Within MACE-MPA-0 (machine-learned potential), GeO2 [P63/mmc] is found to have an average volume per atom of 21 Å³/atom. Measurements on GeO2 (P42/mnm) find a volume of 9.26 Å³/atom (diffraction).